1. rhombohedral ordered Mg3P1.5As0.5 in R-3m, No. 166: DFT (PBEsol) (remark: doubtful) lattice constant c 10.28 Å
2. TiNbO4 in I-4m2, +1.5% uniaxial strain along [001]: DFT (PBEsol) density of states within about 0.2 eV of the Fermi level 0.586 states/eV per atom, spin polarisation near the Fermi level 65.28 %, largest spin moment on one atom 0.429 μB, energy relative to the unstrained cell 0.463 meV/atom, uniaxial stress, positive in tension 1.127 GPa
3. Cu3Au5 in I4/mmm: DFT (PBEsol) density of states within about 0.2 eV of the Fermi level 0.287 states/eV per atom
4. tetragonal Ag4GeS2Se2 in P-42_1m, No. 113: SevenNet-0 (machine-learned potential) energy of formation -0.1 eV/atom
5. hexagonal WP (tungsten monophosphide) in P-6m2, No. 187, biaxially strained by +3% in the (0001) plane, cell otherwise fixed: DFT (PBEsol) mean distance to the nearest neighbour 2.490 Å, shortest distance from P to its first shell of neighbours 2.490 Å, longest distance from P to its first shell of neighbours 2.490 Å
6. cubic MoZn7 in Fm-3m, No. 225: revTPSS density of states within about 0.2 eV of the Fermi level 0.288 states/eV per atom
7. spinel cadmium thiochromite in Fd-3m, No. 227, ε_biax = +1.5% in the (001) plane: DFT (PBE) density 4.130 g/cm³, mean distance to the nearest neighbour 2.435 Å, shortest distance from Cd to its first shell of neighbours 2.532 Å, longest distance from Cd to its first shell of neighbours 2.532 Å, strain normal to the (001) plane -1.838 %; vs experiment: unstrained CdCr2S4 (spinel, Fd-3m): density 4.26 g/cm³ (X-ray)
8. orthorhombic C4Si4SnZr in Imm2, No. 44: DFT (PBE) volume 13 Å³/atom
9. TiMoPt3Co3 in P-4m2, on the lattice of TiMoRu3Co3: DFT-LDA net moment 0.0 μB/atom
10. orthorhombic O8Si3Ti in Immm, No. 71: DFT (PBEsol) energy of formation -2.8 eV/atom
11. hexagonal Ni5Sc in P6/mmm, No. 191: DFT (PBEsol) volume 12 Å³/atom; vs experiment: volume 12.34 Å³/atom (diffraction)
12. Pt2Ni6GeSi7 in Pm: DFT (PBE) lattice constant a 5.319 Å, lattice constant b 3.434 Å, lattice constant c 11.59 Å, density 7.938 g/cm³, mean distance to the nearest neighbour 2.327 Å, β of the conventional cell 90.28 °
13. rhombohedral SeSnTeZn in R3m, No. 160: DFT-LDA density of states within about 0.2 eV of the Fermi level 0.262 states/eV per atom, mean Fermi velocity 6.599 10⁵ m/s
14. antiperovskite CInY3, ε_biax = -1.2% in the (110) plane: r2SCAN meta-GGA density 5.596 g/cm³, mean distance to the nearest neighbour 2.640 Å, shortest distance from In to its first shell of neighbours 3.436 Å, longest distance from In to its first shell of neighbours 3.496 Å, strain normal to the (110) plane 0.518 %
15. Hf3S4Se2 in P-3m1, +1% biaxial strain in the (0001) plane: PBE+D3(BJ) energy relative to the unstrained cell 2.032 meV/atom, mean in-plane stress, positive in tension 1.530 GPa
16. orthorhombic AgAuCd2Pb2 in F222, No. 22: AM05 lowest optical phonon at the zone centre (negative if imaginary) 44.54 cm⁻¹